[DFT-r2SCAN] Ca2 F2 S1 (P3̄m1), (011̄2) surface: surface energy = 0.6 J/m^2
[DFT-HSE06] ordered In₀.₅GaAl₀.₅O₃ (P2₁/m): theoretical smallest direct gap = 4.24 eV
[DFT-r2SCAN] Y₄Rh₃ intermetallic (I4̄3d), (211) surface: surface energy = 1.2 J/m^2
[DFT-HSE06] ordered Ba₀.₂₅Sr₀.₇₅Te (Pm3̄m): magnetic moment per atom = 0.0 μB per atom
[r2SCAN+rVV10] Ga2 S1 Se2 (R3m), (112̄0) surface: ionization potential (IP) = 6.1 eV
[the study of doping limits (r2SCAN+rVV10, against HSE06's band edges)] Ac3 Ge1 Na1 Te3 (I4₁32): p-type pinning energy relative to the VBM = 0.73 eV, n-type pinning energy below the CBM = -0.85 eV
[DFT-r2SCAN] niobium zinc indium carbide Nb₄ZnIn₂C₂ (R3m): magnetic moment per atom = 0.0 μB per atom
[DFT-HSE06] ZnCN2 (I-4m2): mean atomic volume = 13 Å^3/atom [observed: ZnCN2 (I-42d): volume 13.16 Å³/atom (293 K, diffraction)]
[HSEsol] Mg6Zn7InTe7Se7 (P1): magnetic moment per atom = 0.0 μB per atom
[DFT-r2SCAN] half-Heusler MgCuBi: formation energy per atom = -0.2 eV per atom
[r2SCAN+rVV10] titanium niobium selenide TiNb₄Se₁₀ (Pm): E_exfol = 12.9 meV Å⁻²
[DFT-r2SCAN] niobium tungsten rhenium boride Nb₄WReB₄ (P4/m): mean atomic volume = 12 Å^3/atom